Crystal; Space group; expt.; Method; Remark; Result
BaCr2(SeO3)4; P-1; -; r²SCAN+U; -; "single-crystal elastic constant C44 35.4 GPa; single-crystal elastic constant C55 32.9 GPa; single-crystal elastic constant C66 31.9 GPa; single-crystal elastic constant C14 -1.6 GPa; single-crystal elastic constant C15 1.0 GPa; single-crystal elastic constant C16 10.3 GPa"
CrRh4Ge2; R-3m; -; DFT (r2SCAN); -; net spin moment 0.00 μB/atom
Sr2CuAl7; P-4m2; -; DFT (r2SCAN); -; "single-crystal elastic constant C11 102 GPa; single-crystal elastic constant C12 36.5 GPa; single-crystal elastic constant C13 39.5 GPa; single-crystal elastic constant C33 119 GPa; single-crystal elastic constant C44 35.5 GPa; single-crystal elastic constant C66 37.6 GPa"
RbCuHgF6; Imma; -; DFT (r2SCAN); -; Cu spin moment magnitude (with SOC) 1.16 μ_B
LaNi4Rh; Cmmm; -; DFT (r2SCAN); -; "single-crystal elastic constant C44 62.7 GPa; single-crystal elastic constant C55 73.4 GPa; single-crystal elastic constant C66 58.8 GPa"
FeRh8Pt2; C2/m; -; DFT (r2SCAN); -; "3d-projected electron count per Fe site in the occupied bands 6.4; band center ε_3d − E_F of occupied Fe states -3.67 eV; 4d-projected electron count per Rh site in the occupied bands 8.2; band center ε_4d − E_F of occupied Rh states -2.95 eV; 5d-projected electron count per Pt site in the occupied bands 8.8; band center ε_5d − E_F of occupied Pt states -3.85 eV"
ZrTiRu; Imma; -; DFT (r2SCAN); -; bulk modulus K 164 GPa
ScZrAu; Cmcm; -; DFT (r2SCAN); -; Zr spin moment magnitude (with SOC) 0.21 μ_B
Au2In3Ga9; Immm; -; DFT (r2SCAN); -; "imaginary part of the interband dielectric function at 3 eV 11; imaginary part of the interband dielectric function at 5 eV 2.6"
PbMn2OsO8; Cmmm; -; r²SCAN+U; -; electronic density of states N(E_F) with SO coupling 0.16 per eV per atom
C11H13N5O4; P21; -; r²SCAN+rVV10; -; "effective mass of electrons along the crystallographic a axis 2.9 mₑ; effective electron mass in the b direction 11 mₑ"
KRhPaS3; Cmcm; -; DFT (r2SCAN); -; "3p-projected electron count per K site in the occupied bands 6.0; band center ε_3p − E_F of occupied K states -14.35 eV; 4d-projected electron count per Rh site in the occupied bands 8.1; band center ε_4d − E_F of occupied Rh states -2.48 eV; 6d-projected electron count per Pa site in the occupied bands 2.9; 5f-projected electron count per Pa site in the occupied bands 1.7"
CuAgZn2; I-4m2; -; DFT (r2SCAN); -; "imaginary part of the interband dielectric function at 3 eV 11; imaginary part of the interband dielectric function at 5 eV 3.7"
Rb3K2TlI6; C2/m; -; r²SCAN+rVV10; -; "average QTAIM charge of Rb 0.82 e; average QTAIM charge of K 0.83 e; average QTAIM charge of Tl 0.60 e; average QTAIM charge of I -0.79 e"
MnIn2GaO6; P1; -; r²SCAN+U shifted to the HSE06 gap; -; "direct optical absorption onset E_onset at 1 μm⁻¹ 2.89 eV; calculated E_onset − E_g 0.00 eV; direct optical absorption onset E_onset at 10 μm⁻¹ 4.17 eV; linear absorption coefficient (direct transitions, 589 nm) 0.00 per μm; ideal solar cell efficiency for a 0.5 μm thick absorber with direct absorption only 4.4 %"
Ga5As3Se3; Pmm2; -; r²SCAN+rVV10; -; "single-crystal elastic constant C11 121 GPa; single-crystal elastic constant C12 13.9 GPa; single-crystal elastic constant C13 35.4 GPa; single-crystal elastic constant C22 116 GPa; single-crystal elastic constant C23 35.8 GPa; single-crystal elastic constant C33 82.4 GPa"
C15H9N; Fdd2; -; r²SCAN+rVV10; -; calculated E_gap 2.32 eV
TiNbO4(OH); Pnma; -; r²SCAN+rVV10; -; "distance to the convex hull 47 meV/atom; cohesive energy 6.24 eV per atom; D_calc 3.61 g/cm^3"
C10H16N2S4; P-1; -; r²SCAN+rVV10; -; "effective electron mass along a direction 7° from [010] 3.4 mₑ; electron m* at 16° relative to the a–b plane normal 11 mₑ"
Mn5Si2; P4_12_12; density 6.353 g/cm³ (low-temperature, Mn5Si2 type); DFT (r2SCAN); -; "shear modulus μ 77.1 GPa; Young modulus 181 GPa; Poisson's ratio (μ) 0.18; D_calc 6.14 g/cm^3; bulk modulus B 93.4 GPa; Ranganathan–Ostoja-Starzewski anisotropy index 0.08"
CuInW2O8; C2/c; -; DFT (r2SCAN); -; "effective hole mass along a direction tilted 10° from the normal to the b–c plane 1.7 mₑ; valence-band hole effective mass at an angle of 10° to c 5.8 mₑ; hole effective mass along the b axis 7.8 mₑ"
La2Ag6Zn3; P-62m; -; DFT (r2SCAN); -; "unsigned quadrupole coupling constant (QCC) of Zn 11.5 MHz; Zn NQR frequency ν_NQR (highest line) 3.39 MHz"
Zr6NiBi2; P-62m; -; DFT (r2SCAN); -; "average Bader volume of Zr 18.8 Å³; average Bader volume of Ni 22.2 Å³; average Bader volume of Bi 32.2 Å³"
La2GeBr2; R-3m; -; DFT (r2SCAN); -; electronic band gap at the r2SCAN level without SOC 0.63 eV
C14H12N2O4; P-1; -; r²SCAN+rVV10; -; calculated smallest direct gap 3.11 eV
MgAl2Br8; C2/c; -; r²SCAN+rVV10; -; "effective hole mass along a direction 7° from the a axis 3.1 mₑ; hole effective mass along the b axis 7.8 mₑ; hole eff. mass (7° from ab-plane normal) 7.8 mₑ"
Ni4AlGe; Pmc2_1; -; DFT (r2SCAN); metallic, and in good metals electrons carry most of the heat; "bulk-to-shear modulus ratio 2.62; P-wave velocity V_P 5.96 km s⁻¹; S-wave velocity V_S 3.00 km s⁻¹; mean acoustic wave velocity 3.36 km s⁻¹; Debye characteristic temperature 446 K; minimum lattice thermal conductivity κ_min 1.3 W/(m·K)"
K4ScPu3S8; R-3m; -; r²SCAN+rVV10; -; "spin splitting between the valence band edges 1.80 eV; energy of the other spin channel's band edge above the conduction band minimum 0.48 eV"
ErFe2B2; I4/mmm; -; DFT (r2SCAN); -; "Er 5d partial density of states at the Fermi level per eV per Er atom 0.29; Fe 3d partial density of states at the Fermi level per eV per Fe atom 0.35; B 2p partial density of states at the Fermi level per eV per B atom 0.18"
TlU3O9; Cmmm; -; r²SCAN+U; -; "effective mass of electrons along the crystallographic a axis 16 mₑ; electron effective mass along the c axis 21 mₑ"
EuCd2Sb2; P-3m1; band gap 0.52 eV (4 K, infrared transmission edge); hybrid DFT (HSE06); -; calculated E_gap 0.35 eV
C16H11AgF2N3O2P; P-1; -; r²SCAN+rVV10 shifted to the HSE06 gap; -; "real part of the refractive index at 589 nm with the electric field 21° off the a axis 1.57; RI (λ = 589 nm, close to the ac-plane normal) 1.74; refractive index (589 nm, 22° from c) 2.62"